Simulation summary

[GGA-PBE] orthorhombic Al₄PAs₂Sb (space group Pmm2, orthorhombic), neutral missing Sb atom, relative to the pure elements, supercell of 32 atoms (remark: doubtful: it includes the strain energy of another functional's geometry): defect formation energy = 2.63 eV
[GGA-PBEsol] TiMoN2 (space group P-3m1), Hf substituting for Ti, 1 in 9: density of states within about 0.4 eV of the Fermi level = 0.340 states/eV per atom
[vdW-DF-C09] BC8 carbon, B on a lattice site, 1/32 substitution (remark: doubtful: it includes the strain energy of another functional's geometry): substitution energy = 1.29 eV
[r2SCAN+D3(BJ)] cubic ZrPtSn (space group F4̄3m, cubic), (110)-oriented surface, t_film = 13.6 Å (remark: doubtful: it includes the strain energy of another functional's geometry): surface energy = 2.20 J/m²
[SevenNet-l3i5 (machine-learned potential)] clinocervantite (antimony tetroxide), (001)-oriented surface, t_film = 3.9 Å: surface energy = 0.67 J/m²
[r²SCAN] rhombohedral ScGaAlInO₆ (space group R3, rhombohedral), neutral Al on the In site, 40 atoms per supercell: mean outward shift of the defect site's first shell of neighbours = -0.167 Å, largest shift of a host atom = 0.224 Å
[HSE03] CdTiBr₅Cl, nanosheet (remark: doubtful: it includes the strain energy of another functional's geometry): energy of mixing from CdTiCl6 and CdTiBr6 as such sheets = -1.174 meV/atom
[HSE06@PBE] monoclinic In₂Ga₂S₃Te (space group Cm, monoclinic), nanosheet, 1L: calculated smallest direct gap = 1.891 eV
[GGA-PBE] hexagonal La₂Ir₂I (space group P6₃/mmc, hexagonal), neutral La on the Ir site, 30 atoms per supercell: mean outward shift of the defect site's first shell of neighbours = -0.167 Å, largest shift of a host atom = 0.632 Å
[HSE06@PBE] rhombohedral GaS (gallium(II) sulfide) (space group R3̄m, rhombohedral), nanosheet, 2-layer slab: calculated band gap = 2.98 eV [expt.: GaS (3-layer polytype, R-3m): band gap 2.55 eV (film, room-temperature photoluminescence)]
[GGA-PBEsol] Ta2GaC, (10-10) film, about 8 Å thick (on the ordered crystal's own axes): work function = 4.35 eV
[HSE03] monoclinic GaAl₆P₇ (space group Cm, monoclinic), Ti on the Al site (site 3 of 6), 1/18 substitution: calculated gap between filled and empty levels = 1.589 eV, net spin moment of the cell = 1 μB, largest spin moment on one atom = 0.828 μB
[SevenNet-0 (machine-learned potential)] CaCN2 (space group R-3m), (11-20) surface, 7.4 Å film: surface energy = 0.56 J/m²
[r²SCAN] trigonal NbS (niobium monosulfide) (space group P3̄m1, trigonal), neutral missing S atom, 36 atoms per supercell: mean outward shift of the defect site's first shell of neighbours = 0.027 Å, largest shift of a host atom = 0.064 Å
[revPBE] tetragonal Ca₃BN₃ (space group P4/mmm, tetragonal), (110)-oriented surface, t_film = 5.1 Å: electron affinity = 1.11 eV
[HSE] alpha-cristobalite-like carbon dioxide (space group P4₁2₁2, tetragonal), (001)-oriented surface, t_film = 9.9 Å: electron affinity = 2.90 eV
[MACE-MPA-0+D3(BJ) (machine-learned potential)] tetragonal SnSiC₂ (space group P4̄m2, tetragonal): elastic Debye temperature = 561.0 K
[PBEsol+D3] 4H-zinc sulfide (space group P6₃mc, hexagonal), (101̄0)-oriented surface, t_film = 10.0 Å: electron affinity = 3.81 eV [expt.: ZnS (zincblende, F-43m): electron affinity 3.9 eV]
[optB88-vdW] orthorhombic AuCuSn₂ (space group Pnnm, orthorhombic) (remark: doubtful: it includes the strain energy of another functional's geometry): energy of formation = -0.11 eV per atom
[GGA-PBE] hexagonal MgIn₂TiN₄ (space group P6̄m2, hexagonal), (112̄0)-oriented surface, t_film = 3.5 Å: ionization potential = 4.13 eV
[GGA-PBE] hexagonal Ta₆In₅ (space group P6₃/mmc, hexagonal): lattice constant a = 9.464 Å, lattice constant c = 5.702 Å
[DFT-LDA] tetragonal In₆AlP₇ (space group I4̄m2, tetragonal), neutral missing P atom (site 3 of 4), relative to the pure elements, supercell of 28 atoms: defect formation energy = 3.00 eV
[r²SCAN] tetragonal LaRhSi₃ (space group I4mm, tetragonal), neutral Si self-interstitial, relative to the pure elements, supercell of 25 atoms: defect formation energy = 2.59 eV
[HSE06@PBE] wurtzite GaAs (space group P63mc), (11-20) surface, 6.0 Å film: electron affinity = 4.25 eV [expt.: GaAs (F-43m): electron affinity 4.07 eV (p-type)]
[GGA-PBEsol] monoclinic CdHgTe₂ (space group Cm, monoclinic): calculated gap between filled and empty levels = 0.000 eV
[HSE] K2NiF4-type Sr₂VO₄, (001)-oriented surface, t_film = 6.3 Å: net moment = 0.14 μB per atom
[PET-OMat-S (machine-learned potential)] ZrTiSi4 (space group Amm2), (010) surface, 7.2 Å film: surface energy = 1.81 J/m²
[LAK] Sc₂Ge₂S₅, nanosheet: electron affinity = 4.77 eV
[PBE+D4] rhombohedral Au₄Ag (space group R3̄m, rhombohedral), (101̄1)-oriented surface, t_film = 5.0 Å: density of states within about 0.2 eV of the Fermi level = 0.322 states/eV per atom
[DFT-LDA] monoclinic In₃GaSe₄ (space group Cm, monoclinic), nanosheet, 1L (remark: doubtful: it includes the strain energy of another functional's geometry): energy of formation = -0.44 eV per atom
[optB88-vdW] orthorhombic Rb₂MnF₄ (rubidium tetrafluoromanganate(II)) (space group Fmmm, orthorhombic), Cu on the Mn site, 1/4 substitution: calculated widest gap near the Fermi level = 1.878 eV, calculated gap between filled and empty levels = 0.000 eV
[HSE] orthorhombic YSc₂InAlN₅ (space group Imm2, orthorhombic) (remark: doubtful: it includes the strain energy of another functional's geometry): energy of mixing from Sc3InAlN5 and Y3InAlN5 in the Imm2 structure = 4.793 meV/atom